Simulation summary

| crystal | space group | case | lab value | method | remark | result |
|---|---|---|---|---|---|---|
| PbZnAsSb | Cc | - | - | r²SCAN | - | average distance from the Pb site to its 4 nearest neighbors 2.825 Å |
| ordered Si0.5Ge0.1Sn0.4 | I-4m2 | under 8 GPa | - | r²SCAN | - | lowest ω_opt(Γ) (< 0 if imaginary) 52.28 cm-1 |
| Cu3Ga2YO6 | C2/m | - | - | MACE-MPA-0 (machine-learned potential) | - | volume 12.8 Å^3/atom |
| HZnOF | Pnma | +1.5% shear deformation between [100] and [010] | - | HSE06 | - | average nearest-neighbor distance ⟨dNN⟩ 1.460 Å; shortest center-to-vertex distance in the F coordination polyhedron 1.883 Å; maximum distance from F to its first-shell neighbors 1.883 Å |
| AlCuNi2 | I4/mmm | - | - | HSE06 | - | N(E) within ~0.2 eV of EF 0.212 states/eV per atom; Fermi velocity averaged over the Fermi surface 10.25 10⁵ m/s; isotropic shear modulus μ (Hill approximation) 77.32 GPa; VRH Young's modulus 202.1 GPa; elastic tensor component C11 262.9 GPa; elastic tensor component C12 104.2 GPa |
| Ge2Si | Fm-3m | - | - | PBEsol | - | volume 19.1 Å^3/atom |
| AlRu2Si | Fm-3m | ε_[110] = -0.5%, uniaxial | - | PBEsol | - | volume 12.6 Å^3/atom |
| LuCuSi | P63mc | - | LuCuSi (P63/mmc): volume = 17.33 Å³/atom (diffraction) | LDA | - | volume 16.1 Å^3/atom |
| PtAgCu2 | P2/m | - | - | MS0 | doubtful: it includes the strain energy of another functional's geometry | ΔHf 0.01 eV per atom |
| Sr3Li3P2Sb | P-62m | - | - | mBEEF | - | electron effective mass m* 0.38 m_0 |
| LaAg2Al2 | I4/mmm | - | - | r²SCAN | without LO-TO splitting | top zone-centre optical mode 336 cm-1 |
| ordered Mg0.5Zn0.5S0.25Te0.75 | Cm | - | - | MACE-MPA-0 (machine-learned potential) | - | volume 29.4 Å^3/atom |
| Ti2CuAs3 | P-4m2 | - | - | r²SCAN+SOC | - | volume 16.1 Å^3/atom |
| Ba2Sb2O5 | P21/c | - | - | r²SCAN | - | lattice parameter a 7.212 Å; cell parameter along the b axis 7.578 Å; c-axis length 5.966 Å; mass density 6.120 g cm⁻³; average nearest-neighbor distance ⟨dNN⟩ 2.120 Å; conventional unit-cell parameter β 95.44 ° |
| RuV3 | Pm-3n | - | - | rMS-RPBEl | - | N(E) within ~0.2 eV of EF 0.799 states/eV per atom |
| PtNiGe2Si2 | R-3m | +2.4% uniaxial strain along [0001] | - | HISS | - | N(E) within ~0.2 eV of EF 0.251 states/eV per atom; ΔE vs. the undeformed cell 2.337 meV/atom; σ (uniaxial, tension positive) 1.236 GPa |
| NiZr2Y | P4mm | - | - | SCAN | - | N(E) within ~0.2 eV of EF 0.836 states/eV per atom; Fermi velocity averaged over the Fermi surface 3.157 10⁵ m/s |
| Hf2MgO5 | Cmcm | - | - | r²SCAN | - | electron effective mass m* 0.50 m_0 |
| Rh4Mg3CaN4 | I4/mmm | - | - | HSE06 | - | N(E) within ~0.4 eV of EF 0.366 states/eV per atom; isotropic shear modulus μ (Hill approximation) 65.01 GPa; VRH Young's modulus 168.4 GPa; highest phonon frequency at q = 0 for the cell used in the calculation 811.7 cm-1; enthalpy of mixing ΔH_mix from the P4/mmm end members CaRhN and MgRhN 54.12 meV/atom; VRH Poisson's ratio 0.295 |
| LiICl2 | P63/mmc | - | - | PBEsol | - | electron effective mass m* 0.51 m_0 |
| Al2In2Sc3N7 | R-3m | ε_biax = +2% in the (0001) plane, all other strains zero | - | HSE06 | - | average nearest-neighbor distance ⟨dNN⟩ 2.216 Å; shortest center-to-vertex distance in the In coordination polyhedron 2.293 Å; maximum distance from In to its first-shell neighbors 2.318 Å |
| LaNaTe2 | R-3m | - | - | optB88-vdW | - | ΔHf -1.49 eV per atom |
| SnLu2Se | R-3m | - | - | r²SCAN | - | N(E) within ~0.2 eV of EF 0.254 states/eV per atom; Fermi velocity averaged over the Fermi surface 5.448 10⁵ m/s; isotropic shear modulus μ (Hill approximation) 36.02 GPa; VRH Young's modulus 90.68 GPa; elastic tensor component C11 95.97 GPa; elastic tensor component C12 39.64 GPa |
| GaIn4ScN6 | C2/m | - | - | PET-OMAD-S (machine-learned potential) | - | lowest ω_opt(Γ) (< 0 if imaginary) 85.98 cm-1 |
| CuIn4Sb4S | R3m | - | - | r²SCAN | - | theoretical bandgap energy 0.00 eV |
| CoMnEuP2 | I-4m2 | - | - | r²SCAN | doubtful: it relaxed to a cell whose proportions differ from the given one's by over 8% | N(E) within ~0.2 eV of EF 0.454 states/eV per atom; spin polarisation near the Fermi level 47.52 %; largest on-site spin moment 6.889 μ_B |
| ordered In0.2Ga0.4Al0.4P | R3m | - | - | optB88-vdW | doubtful | electron effective mass m* 0.40 m_0 |
| gamma-titanium aluminide | P4/mmm | - | - | HISS | - | volume 15.9 Å^3/atom |
| HfTiGe | Ima2 | - | - | PBEsol | - | volume 17.4 Å^3/atom |
| ordered Hf1.5Ti0.5AlC | P3m1 | - | - | r²SCAN | - | ab-plane electron-phonon resistivity at 300 K 11.07 μΩ-cm; ρph(300 K) along c 44.45 μΩ-cm; λ 0.213; electron mean free path at 300 K 12.11 nm |
| TiGeO4 | I-4m2 | biaxial ε∥ = -3%, (001) plane | - | HSE06 | - | lattice parameter a 3.582 Å; c-axis length 9.978 Å; mass density 4.787 g cm⁻³; average nearest-neighbor distance ⟨dNN⟩ 1.863 Å; shortest center-to-vertex distance in the Ge coordination polyhedron 1.847 Å; maximum distance from Ge to its first-shell neighbors 1.924 Å |
| Ga7P2As4Sb | R3m | - | - | HSE06 | - | theoretical bandgap energy 0.50 eV |